Q: What does r²SCAN give for MoO8Pb2W (No. 82)?
A: The volume is 15.0 Å³/atom.

Q: What does PET-OMAD-S (machine-learned potential) give for HfInC2 (P2/m)?
A: The volume is 12.9 Å³/atom.

Task: estimate the r²SCAN result for La5O14Ta2Y (No. 12).
Answer: volume 14.7 Å³/atom

Q: What does LDA give for gamma-CuTi (No. 129)?
A: The volume is 13.4 Å³/atom.
When it is measured, the volume is 14.22 Å³/atom (diffraction).

Q: What does PET-OMat-S (machine-learned potential) give for Al2AsP (No. 26)?
A: The volume is 22.1 Å³/atom.

Q: What does r²SCAN give for TiNbVN3 (C2)?
A: The volume is 9.7 Å³/atom.

Task: estimate the GGA-PBEsol result for CdHgSTe (No. 160).
Answer: volume 29.5 Å³/atom

Q: What does GGA-PBEsol give for As3In5PSb (No. 1)?
A: The volume is 28.9 Å³/atom.

Q: What does LDA give for AgCuMg2Ni2Y4 (No. 38)?
A: The volume is 20.0 Å³/atom.

Task: estimate the r²SCAN result for ZrTiGe2Si2 (C2).
Answer: volume 16.2 Å³/atom

Q: What does GGA-PBEsol give for MgAg2GeTe4 (C2)?
A: The volume is 30.9 Å³/atom.

Q: What does GGA-PBEsol give for orthorhombic platinum monogermanide?
A: The volume is 16.1 Å³/atom.
Experimentally, it has a volume of 16.14 Å³/atom (diffraction).

Q: What does GGA-PBE give for CaH6OsSr (No. 216)?
A: The volume is 11.5 Å³/atom.

Task: estimate the MACE-MPA-0 (machine-learned potential) result for Al2As3Ga2P (No. 6).
Answer: volume 22.9 Å³/atom

Task: estimate the GGA-PBEsol result for CeHfN2 (No. 123).
Answer: volume 13.4 Å³/atom

Q: What does CHGNet 0.3.0 (machine-learned potential) give for BaCoFeAs2 (I-4m2)?
A: The volume is 20.0 Å³/atom.

Task: estimate the GGA-PBEsol result for Sc2AlN3 (Immm).
Answer: volume 10.3 Å³/atom

Task: estimate the r²SCAN result for Zr4Ni3PdSn4 (P-43m).
Answer: volume 19.7 Å³/atom

Q: What does GGA-PBE give for BaO6SrZr2 (No. 121)?
A: The volume is 14.9 Å³/atom.

Task: estimate the PET-OMat-S+D3(BJ) (machine-learned potential) result for Sb2Se3 (Pnma).
Answer: volume 26.4 Å³/atom
As measured, it has a volume of 27.09 Å³/atom (diffraction).

Q: What does MACE-MPA-0 (machine-learned potential) give for TaW (No. 65)?
A: The volume is 17.0 Å³/atom.

Task: estimate the PET-OMAD-S (machine-learned potential) result for InN4Sc2Y (No. 119).
Answer: volume 12.3 Å³/atom

Q: What does GGA-PBEsol give for Al4C5HfZr (No. 160)?
A: The volume is 11.8 Å³/atom.

Task: estimate the rev-vdW-DF2 result for Al2Br8InTl (No. 2).
Answer: volume 29.7 Å³/atom